Calculated properties

Within HSE06@PBE, orthorhombic GeSiO<sub>4</sub> in No. 65 is found to have a calculated smallest direct gap of 4.900 eV. hexagonal W<sub>3</sub>AlC<sub>2</sub> in No. 194 was studied in DFT (LDA), where its elastic constant C33 equals 407.8 GPa and its elastic constant C44 equals 112.6 GPa. Within PBE+D3, orthorhombic GeCu<sub>2</sub>O<sub>4</sub> in No. 70 is found to have a largest spin moment on one atom of 0.683 μB. As measured, GeCu2O4 (I41/amd) has an ordered moment of 0.89 μB (for Cu, 2 K, neutron powder diffraction). monoclinic Sc<sub>2</sub>TaNbO<sub>8</sub> in No. 5 was studied in DFT (r2SCAN), where its mean electron effective mass equals 2.35 m_e. Within hybrid DFT (HSE06), the (11-20) facet of rhombohedral Al<sub>2</sub>O<sub>3</sub> in No. 160 (9.0 Å thin film) is found to have an ionization energy of 7.8 eV. Within PET-OMat-S (machine-learned potential), an Al dopant on a Si site (Al<sub>Si</sub>) in rhombohedral CdSiH<sub>6</sub> in No. 148 (substituted fraction x = 1/4) is found to have a substitution energy of 0.3 eV. Within DFT-PBEsol, the (010) facet of sinoite (Si<sub>2</sub>N<sub>2</sub>O) (11.0 Å thin film) is found to have a surface energy of 2.2 J/m2. The (11-20) facet of rhombohedral Li<sub>2</sub>CdZnP<sub>2</sub> in No. 160 (8.4 Å thin film) was studied in WC, where its ionization energy equals 4.1 eV. Within rev-vdW-DF2, a Pb dopant on a Sb site (Pb<sub>Sb</sub>) (site 2 of 2) in trigonal GeBi<sub>2</sub>Sb<sub>2</sub>Te<sub>7</sub> in No. 156 (Pb doping level: 25%) is found to have a lattice constant a of 4.331 Å, a mean distance from the doped site to its 6 nearest neighbours of 3.243 Å and a change in volume per atom of 0.203 %. Within DFT-PBE, the (11-20) surface of NaBeAs in P63/mmc (5.7 Å film) is found to have an ionization energy of 4.4 eV. The (110) facet of B2 PdCu in No. 221 (8.5 Å thin film) was studied in DFT (LDA), where its surface energy equals 2.1 J/m2. Within PET-OMat-S (machine-learned potential), the (11-20) facet of rhombohedral Li<sub>5</sub>TlIn in No. 160 (9.1 Å thin film) is found to have a surface energy of 0.6 J/m2.